Volume: theory against experiment

### ErBi2O4I (P4/mmm)
| source | value | notes |
|---|---|---|
| experiment | 18.07 Å³/atom | diffraction |
| GGA-PBE | 18.76 Å³/atom | calculated |
| r²SCAN | 18.27 Å³/atom | calculated |
| r²SCAN+rVV10 | 17.94 Å³/atom | calculated |

### C8H8O5 (P-1)
| source | value | notes |
|---|---|---|
| experiment | 9.77 Å³/atom | 100 K, diffraction |
| r²SCAN+rVV10 | 9.17 Å³/atom | calculated |

### C7H5BrN2S (P-1)
| source | value | notes |
|---|---|---|
| experiment | 13.15 Å³/atom | 291 K, diffraction |
| experiment | 12.48 Å³/atom | 291 K, diffraction |
| r²SCAN+rVV10 | 12.35 Å³/atom | calculated |

### CdSiO3 (P21/c)
| source | value | notes |
|---|---|---|
| experiment | 12.62 Å³/atom | 293 K, diffraction |
| r²SCAN | 12.72 Å³/atom | calculated |
| GGA-PBE | 13.23 Å³/atom | calculated |
| HSE | 12.8 Å³/atom | calculated |
| DFT-LDA | 12.25 Å³/atom | calculated |
| GGA-PBEsol | 12.7 Å³/atom | calculated |

### K4(H6TeO6)(P4O12)·2H2O (C2/c)
| source | value | notes |
|---|---|---|
| experiment | 12.07 Å³/atom | diffraction |
| r²SCAN | 11.98 Å³/atom | calculated |

### cubic LaTiO3 (Pm-3m)
| source | value | notes |
|---|---|---|
| experiment | 12.05 Å³/atom | diffraction |
| r²SCAN | 12.19 Å³/atom | calculated |
| DFT-LDA | 11.68 Å³/atom | calculated |
| GGA-PBEsol | 11.93 Å³/atom | calculated |
| revPBE | 12.59 Å³/atom | calculated |
| GGA-PBE | 12.37 Å³/atom | calculated |

### Li23Sr6 (Fm-3m)
| source | value | notes |
|---|---|---|
| experiment | 28.40 Å³/atom | diffraction |
| r²SCAN | 28.7 Å³/atom | calculated |

### double perovskite La2MgTiO6
| source | value | notes |
|---|---|---|
| experiment | 12.10 Å³/atom | diffraction |
| GGA-PBE | 12.48 Å³/atom | calculated |
| HSE | 12.15 Å³/atom | calculated |
| GGA-PBEsol | 12.05 Å³/atom | calculated |
| PBE0 | 12.15 Å³/atom | calculated |
| r²SCAN | 12.21 Å³/atom | calculated |